formula  space group  system  method  remark  magnetic moment [μB per atom]  experiment
Ti2CoCu  P4mm  (110) surface, 4.3 Å film  PBEsol  -  0.00  -
CoPt3  Pmmm  -  vdW-DF  -  0.72  Co0.25Pt0.75 (Pm-3m): saturation moment per atom 0.61 μB
TlNi₃O₆ (010)  C2/m, No. 12  12.7 Å thin film  r²SCAN+rVV10  -  0.10  -
CrSb3S8  R-3m  -  LDA  -  0.13  -
Cu₂Ge₃O₈  C2/m, No. 12  -  r²SCAN+D3(BJ)  not the ground state  0.15  -
MnAuAg (110)  I4mm, No. 107  11.7 Å thin film  HSE06  -  1.51  -
MnSn₂  I4/mcm, No. 140  -  r2SCAN  -  1.03  -
NpOI  P4/nmm, No. 129  2D sheet, number of layers: 3  rVV10+SOC  -  1.24  -
Zr3VS8  R-3m  -  PBEsol+SOC  -  0.08  -
Ni4Al  Imma  -  HSE06  -  0.43  -
Mo₄CoGaSe₈  F4̄3m, No. 216  -  r2SCAN  -  0.14  -
Cs₄CrSe₄  I4̄2m, No. 121  -  HSE06  -  0.22  -
VZn₈  I4/mmm, No. 139  -  AM05  -  0.13  -
MnSnSe₄  C2/m, No. 12  2D sheet, number of layers: 2  LDA  -  0.44  -
FeAl (001)  Imma, No. 74  4.1 Å thin film  PBEsol  -  0.99  -
MnFe₂Ni (112̄0)  P3m1, No. 156  7.3 Å thin film  r²SCAN+rVV10  -  2.62  -
HfTiFeIr  F-43m  (110) surface, 4.4 Å film  PBEsol  -  0.00  -
Ni2PtF8  -  (001) film, about 8 Å thick (on the ordered crystal's own axes), with Cl for the outermost F  PBEsol  -  0.36  -
Fe₅CoPd₃Pt  Pmm2, No. 25  -  PBEsol  -  1.71  -
CrRu₂ (001)  C2/m, No. 12  6.0 Å thin film  r²SCAN+SOC  doubtful  0.55  -
NaRuBi2O6  P21/c  (001) surface, 16.0 Å film  PBEsol  not the ground state; doubtful: two programs disagree under PBEsol  0.27  -
VRu  -  (110)-oriented film, about 13 Å thick, with cobalt in place of the outermost ruthenium  PBEsol  -  0.22  -
UNi₂P₂ (100)  I4/mmm, No. 139  3.7 Å thin film  r2SCAN  -  0.62  -
L21 Co₂MnGa (110)  -  4.0 Å thin film  rSCAN  -  1.65  -